DFT results

Within RPA@r2SCAN, ordered Hf0.5Ti0.5Zn (P4mm) is found to have a formation energy from the elements of -0.1 eV atom⁻¹. Hf4AgGaN2 (P-6m2) was studied in r2SCAN+SOC, where its formation energy from the elements equals -1.1 eV atom⁻¹. Ca2Os2Ge2C (C2/m) was studied in DFT-PBEsol, where its formation energy from the elements equals -0.4 eV atom⁻¹. CeSnO4 (P4/nmm) (periodic 2/2 multilayer) was studied in DFT-PBEsol, where its formation energy from the elements equals -2.4 eV atom⁻¹. Within DFT-PBEsol, TaNbO2I4 (Cm) (remark: doubtful: it includes the strain energy of another functional's geometry) is found to have a formation energy from the elements of -1.5 eV atom⁻¹. In2AlP2Bi (P-3m1) was studied in DFT-PBEsol, where its formation energy from the elements equals -0.1 eV atom⁻¹. SrCaAg2P2 (P-3m1) was studied in DFT (LDA) (remark: doubtful: it includes the strain energy of another functional's geometry), where its formation energy from the elements equals -0.8 eV atom⁻¹. Within r2SCAN+rVV10, B1 SrO is found to have a formation energy from the elements of -3.0 eV atom⁻¹. As measured, it has a formation enthalpy of -592 kJ/mol (298 K, Kubaschewski thermochemical tables). ScZr2Zn6 (P6/mmm) was studied in DFT-PBEsol, where its formation energy from the elements equals -0.3 eV atom⁻¹. BaSrScSbO6 (F-43m) was studied in MACE-MPA-0 (machine-learned potential), where its formation energy from the elements equals -2.8 eV atom⁻¹. Within DFT-PBEsol, Pb2HfZrO6 (P1) is found to have a formation energy from the elements of -2.6 eV atom⁻¹. MoSnO2 (C2/m) was studied in DFT (LDA) (remark: doubtful: it includes the strain energy of another functional's geometry), where its formation energy from the elements equals -1.2 eV atom⁻¹. Ti2Au2Cu2InAl (P-4m2) was studied in BEEF-vdW, where its formation energy from the elements equals -0.2 eV atom⁻¹. Rb3AgF4 (Immm) was studied in DFT (r2SCAN), where its formation energy from the elements equals -2.4 eV atom⁻¹. TiSi2O6 (C2) was studied in DFT (r2SCAN), where its formation energy from the elements equals -3.1 eV atom⁻¹. Within DFT (LDA), SrSnTe2 (R-3m) is found to have a formation energy from the elements of -1.0 eV atom⁻¹.